{"formula": "Nb6PtAl", "sg": "Pm-3", "xc": "PBEsol", "Poisson's ratio (Voigt–Reuss–Hill average)": 0.314, "speed of sound (longitudinal, polycrystalline) [km/s]": 5.668, "isotropic aggregate VS [km/s]": 2.953, "θD^el [K]": 383.0}
{"formula": "VRu3", "sg": "Pmm2", "xc": "PBEsol", "Poisson's ratio (Voigt–Reuss–Hill average)": 0.306, "speed of sound (longitudinal, polycrystalline) [km/s]": 6.637, "isotropic aggregate VS [km/s]": 3.511, "θD^el [K]": 493.8}
{"formula": "tetragonal Ge2HfSb2Zr", "sg": "P4mm", "xc": "PBEsol", "Poisson's ratio (Voigt–Reuss–Hill average)": 0.197, "speed of sound (longitudinal, polycrystalline) [km/s]": 4.991, "isotropic aggregate VS [km/s]": 3.066, "θD^el [K]": 368.8}
{"formula": "rock-salt RbH", "sg": "Fm-3m", "xc": "PBEsol", "Poisson's ratio (Voigt–Reuss–Hill average)": 0.205, "speed of sound (longitudinal, polycrystalline) [km/s]": 2.985, "isotropic aggregate VS [km/s]": 1.817, "θD^el [K]": 201.7}
{"formula": "cubic Hf3NZr", "sg": "Pm-3m", "xc": "PBEsol", "Poisson's ratio (Voigt–Reuss–Hill average)": 0.268, "speed of sound (longitudinal, polycrystalline) [km/s]": 4.751, "isotropic aggregate VS [km/s]": 2.675, "θD^el [K]": 339.4}
{"formula": "Ba2HgGe", "sg": "Fm-3m", "xc": "PBEsol", "Poisson's ratio (Voigt–Reuss–Hill average)": 0.247, "speed of sound (longitudinal, polycrystalline) [km/s]": 2.924, "isotropic aggregate VS [km/s]": 1.694, "θD^el [K]": 175.2, "average Fermi velocity [10⁵ m/s]": 3.615}
{"formula": "cubic CdHgNiRh", "sg": "F-43m", "xc": "HISS", "Poisson's ratio (Voigt–Reuss–Hill average)": 0.333, "speed of sound (longitudinal, polycrystalline) [km/s]": 4.201, "isotropic aggregate VS [km/s]": 2.100, "θD^el [K]": 280.6}
{"formula": "cubic CCu2Ni6", "sg": "Fm-3m", "xc": "PBEsol", "Poisson's ratio (Voigt–Reuss–Hill average)": 0.346, "speed of sound (longitudinal, polycrystalline) [km/s]": 6.016, "isotropic aggregate VS [km/s]": 2.918, "θD^el [K]": 450.8}
{"formula": "cubic Br6CaCs2Sr", "sg": "Fm-3m", "xc": "PBEsol", "Poisson's ratio (Voigt–Reuss–Hill average)": 0.304, "speed of sound (longitudinal, polycrystalline) [km/s]": 2.955, "isotropic aggregate VS [km/s]": 1.568, "θD^el [K]": 154.6}
{"formula": "monoclinic RuTaW2", "sg": "Pm", "xc": "PBEsol", "Poisson's ratio (Voigt–Reuss–Hill average)": 0.315, "speed of sound (longitudinal, polycrystalline) [km/s]": 5.115, "isotropic aggregate VS [km/s]": 2.659, "θD^el [K]": 354.7}
{"formula": "orthorhombic CuPdRhSc", "sg": "Pmmm", "xc": "PBEsol", "Poisson's ratio (Voigt–Reuss–Hill average)": 0.317, "speed of sound (longitudinal, polycrystalline) [km/s]": 5.348, "isotropic aggregate VS [km/s]": 2.767, "θD^el [K]": 379.6}
{"formula": "cubic IrMgRhZr", "sg": "F-43m", "xc": "HSE06", "Poisson's ratio (Voigt–Reuss–Hill average)": 0.299, "speed of sound (longitudinal, polycrystalline) [km/s]": 5.265, "isotropic aggregate VS [km/s]": 2.820, "θD^el [K]": 371.8}
{"formula": "zinc-blende copper(I) bromide", "case": "pressure: 2 GPa", "xc": "PBEsol", "Poisson's ratio (Voigt–Reuss–Hill average)": 0.417, "speed of sound (longitudinal, polycrystalline) [km/s]": 3.774, "isotropic aggregate VS [km/s]": 1.423, "θD^el [K]": 173.9, "observed": "CuBr (F-43m) at ambient pressure: longitudinal speed of sound 3.33 km/s (single crystal, low temperature, resonant Brillouin scattering), Debye temperature 163 K (from elastic constants, from the elastic constants measured by Hanson et al.)"}
{"formula": "orthorhombic O8SnV3", "sg": "Immm", "xc": "PBEsol", "Poisson's ratio (Voigt–Reuss–Hill average)": 0.307, "speed of sound (longitudinal, polycrystalline) [km/s]": 8.259, "isotropic aggregate VS [km/s]": 4.362, "θD^el [K]": 667.9}
{"formula": "orthorhombic IrNiVW", "sg": "Pmmm", "xc": "PBEsol", "Poisson's ratio (Voigt–Reuss–Hill average)": 0.295, "speed of sound (longitudinal, polycrystalline) [km/s]": 5.608, "isotropic aggregate VS [km/s]": 3.026, "θD^el [K]": 426.2}
{"formula": "cubic Ba2O6RuTl", "sg": "Fm-3m", "xc": "PBEsol", "remark": "not the ground state", "Poisson's ratio (Voigt–Reuss–Hill average)": 0.308, "speed of sound (longitudinal, polycrystalline) [km/s]": 5.207, "isotropic aggregate VS [km/s]": 2.743, "θD^el [K]": 376.3}
{"formula": "cubic CSiZr3", "sg": "Pm-3m", "xc": "HSE06", "Poisson's ratio (Voigt–Reuss–Hill average)": 0.409, "speed of sound (longitudinal, polycrystalline) [km/s]": 5.717, "isotropic aggregate VS [km/s]": 2.247, "θD^el [K]": 291.3}
{"formula": "cubic CaIr4Y", "sg": "F-43m", "xc": "HSE06", "Poisson's ratio (Voigt–Reuss–Hill average)": 0.313, "speed of sound (longitudinal, polycrystalline) [km/s]": 4.729, "isotropic aggregate VS [km/s]": 2.467, "θD^el [K]": 315.5}
{"formula": "RbCaIrH6", "sg": "F-43m", "xc": "PBEsol", "Poisson's ratio (Voigt–Reuss–Hill average)": 0.381, "speed of sound (longitudinal, polycrystalline) [km/s]": 3.274, "isotropic aggregate VS [km/s]": 1.433, "θD^el [K]": 207.6}
{"formula": "cubic H6IrK2Rb", "sg": "Fm-3m", "xc": "PBEsol", "Poisson's ratio (Voigt–Reuss–Hill average)": 0.284, "speed of sound (longitudinal, polycrystalline) [km/s]": 3.400, "isotropic aggregate VS [km/s]": 1.868, "θD^el [K]": 251.2}
{"formula": "cubic GaPd7", "sg": "Fm-3m", "xc": "PBEsol", "Poisson's ratio (Voigt–Reuss–Hill average)": 0.371, "speed of sound (longitudinal, polycrystalline) [km/s]": 4.821, "isotropic aggregate VS [km/s]": 2.181, "θD^el [K]": 300.6}
{"formula": "cubic GeO8Zr3", "sg": "P-43m", "xc": "HSE06", "Poisson's ratio (Voigt–Reuss–Hill average)": 0.316, "speed of sound (longitudinal, polycrystalline) [km/s]": 7.834, "isotropic aggregate VS [km/s]": 4.065, "θD^el [K]": 614.1}
{"formula": "orthorhombic GaMgTiZn", "sg": "Pmmm", "xc": "PBEsol", "Poisson's ratio (Voigt–Reuss–Hill average)": 0.228, "speed of sound (longitudinal, polycrystalline) [km/s]": 5.683, "isotropic aggregate VS [km/s]": 3.373, "θD^el [K]": 443.8}
{"formula": "orthorhombic CuMoPtTi", "sg": "Pmmm", "xc": "PBEsol", "Poisson's ratio (Voigt–Reuss–Hill average)": 0.330, "speed of sound (longitudinal, polycrystalline) [km/s]": 5.296, "isotropic aggregate VS [km/s]": 2.666, "θD^el [K]": 368.3}